Computed values

DFT-LDA gives Ba₂CaO₆W [C2/m, No. 12] ([001] axis strained uniaxially by -2%) an atomic volume of 14 Å3/atom. Experimentally, unstrained Ba2CaO6W (I4/m) has a volume of 14.81 Å³/atom (diffraction). DFT (PBEsol) gives weberite-type La₃O₇Ta ([100] axis strained uniaxially by -0.5%) an atomic volume of 15 Å3/atom.